DFT results

Crystal	Symmetry	System	Method	Remark	Result	expt.
Fe3Si (triiron silicide)	Fm-3m, cubic	pressure: 20 GPa	PBE	-	net spin moment 1.09 μB per atom	Fe3Si (Fm-3m) at ambient pressure: saturation moment per atom = 1.2 μB (saturation magnetization)
In2Ga2SSe3	R3m, rhombohedral	+1.6% biaxial (0001) strain at constant perpendicular cell length	revPBE+D3(BJ)	-	calculated E_g 0.31 eV	-
CoAg2Cu5	P3m1, trigonal	-2.25% strain applied along the [1-100] axis	PBE	-	density of states N(E) averaged over approximately E_F ± 0.2 eV 0.490 states/eV per atom; spin polarisation near the Fermi level -35.95 %; largest local magnetic moment (spin contribution) 1.725 Bohr magnetons; strain energy 2.988 meV/atom; uniaxial stress σ (positive in tension) -2.955 GPa	-
NaF (sodium fluoride)	Fm-3m, cubic	lattice fixed to that of AgF	PBEsol	-	isotropic shear modulus μ (Hill approximation) 19.86 GPa; aggregate Young's modulus Y (VRH) 45.81 GPa; elastic constant C11 40.15 GPa; elastic constant C12 12.94 GPa; elastic constant C44 25.60 GPa	unstrained NaF (Fm-3m): shear modulus = 31.4 GPa, Young's modulus = 77 GPa (polycrystal, 298 K), C12 = 22.9 GPa (4.2 K); unstrained NaF (NaCl type, Fm-3m): C11 = 97 GPa (single crystal, 300 K); unstrained NaF (cubic, Fm-3m): C44 = 28.22 GPa (single crystal, 300 K)
Ga2NP	Pm, monoclinic	(100) biaxial strain, ε = +2%	MACE-MPA-0+D3(BJ) (machine-learned potential)	-	cell volume per atom 15.8 Å3/atom	-
SnSi2O6	C222	-	PBE	-	cell volume per atom 16.4 Å3/atom	-
GaAlO3	R32, rhombohedral	(0001) biaxial strain, ε = +1%	PBEsol	-	cell volume per atom 9.3 Å3/atom	-
LuInGa2O6	P-3m1, trigonal	-	PBEsol	-	hole conductivity effective mass (directional harmonic mean) 1.984 m_0	-
ordered W0.5Mo0.5Al5	P312, trigonal	+1% strain applied along the [11-20] axis	EAM (force field)	-	strain energy 0.338 meV/atom; uniaxial stress σ (positive in tension) 0.624 GPa	-
Ge3Si5	Cm	-0.75% uniaxial strain along [100]	PBEsol	-	a-axis lattice constant 12.83 Å; b lattice parameter 3.908 Å; cell parameter along the c axis 6.758 Å; density ρ 3.564 g/cm³; average nearest-neighbor distance ⟨d_NN⟩ 2.367 Å; smallest first-neighbour distance of silicon 2.342 Å	-
AgCuSn2	P4mm	-	r²SCAN	-	density of states N(E) averaged over approximately E_F ± 0.2 eV 0.409 states/eV per atom; average Fermi velocity 9.486 10⁵ m/s	-
GaY2BN4	P3m1, trigonal	-	HSE06@PBE	-	calculated E_g 1.66 eV	-
HfSiTe	P4/nmm	-1.5% uniaxial strain along [110]	PBE+D3(BJ)	-	density of states N(E) averaged over approximately E_F ± 0.2 eV 0.193 states/eV per atom; strain energy 2.801 meV/atom; uniaxial stress σ (positive in tension) -2.894 GPa	-
RuCo2NiSi8	Pmmm, orthorhombic	(001) biaxial strain, ε = +1.5%	PBEsol	-	cell volume per atom 13.3 Å3/atom	-
Hg3S2Se	I-4m2	-	PBEsol	-	E_f -0.18 eV per atom	-
ordered Ru2Si0.25Ge0.75	P-6m2, hexagonal	lattice fixed to that of Co8SiGe3	optB88-vdW	-	calculated E_g 0.00 eV	-
MgSiN2 (magnesium silicon nitride)	P3m1, trigonal	lattice fixed to that of MgGeN2	B3LYP	-	calculated minimum direct band gap 2.643 eV	MgSiN2 (Pna21): smallest direct gap = 6.35 eV (film, optical transmittance)
ordered Si0.25Ge0.75	P3m1, trigonal	-	HSE06	-	calculated E_g 0.71 eV	-
w-boron nitride	P63mc, hexagonal	-	r²SCAN	doubtful: it includes the strain energy of another functional's geometry	relative energy vs. the P-6m2 polymorph 91.86 meV/atom	-
ZrMoIr2Si2	Pmc21, orthorhombic	pressure: 8 GPa	revTPSS	-	cell volume per atom 14.4 Å3/atom	-
Nb5MoN6	P-6m2, hexagonal	(0001) biaxial strain, ε = +1.6%	PBEsol	-	density of states N(E) averaged over approximately E_F ± 0.4 eV 0.197 states/eV per atom; strain energy 12.14 meV/atom; mean in-plane stress σ_∥ (positive = tensile) 11.53 GPa	-
rutile TiO2	P42/mnm	+1.5% biaxial strain in the (001) plane, other dimensions held	Buckingham (force field)	-	strain energy 7.461 meV/atom; mean in-plane stress σ_∥ (positive = tensile) 7.563 GPa	-
BaSr2PAs	P4mm, tetragonal	-	PET-OMat-S+D3(BJ) (machine-learned potential)	-	bulk modulus B_0 23 GPa	-
rock-salt yttrium nitride	-	-	LDA	doubtful: the gap is so narrow that the bands may be crossed or inverted	calculated E_g 0.10 eV	band gap = 1.5 eV
Co2PdPtCu4	P4mm, tetragonal	pressure: 5 GPa	LAK	-	calculated E_g 0.00 eV	-
Au4CuIn2Sn	Pmm2	-	PBE	doubtful: it includes the strain energy of another functional's geometry	E_f -0.07 eV per atom	-
rock-salt CaSe	Fm-3m	+2.4% uniaxial strain along [111]	PBEsol	-	calculated E_g 1.84 eV	unstrained CaSe (NaCl structure, Fm-3m): band gap = 3.85 eV (2 K, indirect, X-Gamma)
Al3PAs2	I-4m2, tetragonal	-0.75% strain applied along the [100] axis	PBE	-	cell volume per atom 22.5 Å3/atom	-
AuCuSn8	C222	-	revPBE	doubtful: it includes the strain energy of another functional's geometry	E_f 0.00 eV per atom	-
ZrMoN2	R-3m, rhombohedral	(10-10) biaxial strain, ε = +0.75%	PBE	-	out-of-plane strain ε_⊥ for the (10-10) orientation -0.820 %	-
AlB3As4	P-43m	-3% biaxial strain in the (001) plane	HSE06	-	calculated E_g 1.19 eV	-
ZrSiTe (zirconium silicon telluride)	P4/nmm, tetragonal	+1% biaxial (100) strain at constant perpendicular cell length	r2SCAN+rVV10	-	strain energy 1.874 meV/atom; mean in-plane stress σ_∥ (positive = tensile) 1.333 GPa	-